Q: What does PET-OMat-S (machine-learned potential) give for monoclinic Ti2SiGe (space group P2_1/m, no. 11) (+0.5% biaxial strain in the (001) plane)?
A: The volume per atom is 16 Å³ per atom.

Q: What does PBE give for monoclinic RuPdGe2 (space group P2_1, no. 4)?
A: The heat of formation is -0.3 eV/atom.

Task: estimate the PET-MAD-S 1.6 (machine-learned potential) result for rock-salt lanthanum arsenide (space group Fm-3m, no. 225).
Answer: G_H 44.78 GPa, polycrystalline Young's modulus (Hill) 108.0 GPa, elastic stiffness coefficient c11 156.5 GPa, elastic stiffness coefficient c12 13.70 GPa and elastic stiffness coefficient c44 32.45 GPa

Task: estimate the PBE result for GeSiO4 (space group C2) (at 6 GPa).
Answer: electron band mass 0.53 m_e

Q: What does PBE give for tetragonal GeSb2S2Te2 (space group I-4m2, no. 119)?
A: The volume per atom is 27 Å³ per atom.

Q: What does rigid-ion Morse (force field) give for tetragonal ZrSiO4 (zirconium silicate) (space group P4/nbm, no. 125) (+3% shear strain between [100] and [001])?
A: The E_strained − E_unstrained is 3.558 meV per atom and the stress in shear is 3.845 GPa.

Task: estimate the PBE result for monoclinic NaLiAg2In4S8 (space group C2, no. 5) (+4.5% biaxial strain in the (001) plane, other dimensions held).
Answer: calculated VBM–CBM gap 1.1 eV

Q: What does HSE06@PBE give for trigonal InGaN2 (space group P3m1, no. 156) (-0.75% biaxial strain in the (0001) plane)?
A: The calculated VBM–CBM gap is 1.5 eV.
Measurements on In0.5Ga0.5N (alloy, wurtzite, P63mc) find a band gap of 1.75 eV (film, 295 K, optical absorption).

Q: What does r2SCAN give for trigonal In2AlP2As (space group P3m1, no. 156)?
A: The directional harmonic mean hole mass ⟨1/m_h*⟩⁻¹ is 0.203 m_e, the G_H is 36.75 GPa, the polycrystalline Young's modulus (Hill) is 93.88 GPa, the elastic stiffness coefficient c11 is 125.0 GPa and the elastic stiffness coefficient c12 is 45.07 GPa.

Task: estimate the PBEsol result for FeNiB2 (space group Pmn21).
Answer: volume per atom 8 Å³ per atom

Task: estimate the PBEsol result for HfZrO4 (space group P21/c).
Answer: volume per atom 13 Å³ per atom

Task: estimate the PBEsol result for cubic Mo6PtAl (space group Pm-3, no. 200) (-2% uniaxial strain along [001]).
Answer: theoretical density 11.09 g/cc, ⟨d_NN⟩ 2.497 angstrom, shortest Mo nearest-neighbour distance 2.378 angstrom, longest Mo–neighbour distance in the first coordination sphere 3.030 angstrom and average transverse strain 0.454 %

Task: estimate the PBE result for tetragonal RhNiAl2 (space group P4/mmm, no. 123) (at 1.5 GPa).
Answer: N(E) within ~0.2 eV of E_F 0.432 states/eV per atom and mean Fermi speed 4.688 10⁵ m/s

Q: What does r2SCAN give for hexagonal InSn (space group P6_3/mmc, no. 194) (remark: doubtful: it includes the strain energy of another functional's geometry)?
A: The heat of formation is 0.1 eV/atom.

Task: estimate the SCAN result for orthorhombic TaNb2WC4 (space group Pmm2, no. 25).
Answer: N(E) within ~0.2 eV of E_F 0.588 states/eV per atom

Task: estimate the GFN1-xTB (tight binding) result for rhombohedral B6N5P (space group R3, no. 146) (-2.4% biaxial strain in the (0001) plane).
Answer: volume per atom 7 Å³ per atom

Q: What does HSE06@PBE give for rhombohedral ZnGeCl6 (space group R-3, no. 148) (on the lattice of ZnSnCl6)?
A: The calculated VBM–CBM gap is 2.2 eV.

Task: estimate the GFN1-xTB (tight binding) result for rhombohedral Ga2Al2SbAs3 (space group R3m, no. 160) (+3% biaxial strain in the (11-20) plane).
Answer: volume per atom 25 Å³ per atom

Q: What does rVV10 give for trigonal VMoI6 (space group P-31m, no. 162)?
A: The theoretical density is 5.394 g/cc, the ⟨d_NN⟩ is 2.790 angstrom, the lattice parameter along the a axis is 7.064 angstrom, the c-axis lattice parameter is 6.470 angstrom and the mean I-site bond distance (CN = 2) is 2.796 angstrom.

Q: What does PBE give for rhombohedral NaLiBi2F12 (space group R-3m, no. 166) (remark: doubtful)?
A: The heat of formation is -2.2 eV/atom.

Task: estimate the r2SCAN result for monoclinic TaVO5 (space group P2_1/m, no. 11).
Answer: shortest Ta nearest-neighbour distance 1.857 angstrom and longest Ta–neighbour distance in the first coordination sphere 2.236 angstrom

Q: What does PBE give for rhombohedral BiAlO3 (space group R-3c, no. 167)?
A: The volume per atom is 11 Å³ per atom.

Q: What does r2SCAN give for orthorhombic SrTiO3 (STO) (space group Amm2, no. 38) (+1.6% uniaxial strain along [100])?
A: The volume per atom is 12 Å³ per atom.
In experiments on unstrained SrTiO3 (Pm-3m), the volume is 11.85 Å³/atom (diffraction).

Task: estimate the PBEsol result for Mg4MnO5 (space group I4/mmm).
Answer: heat of formation -2.5 eV/atom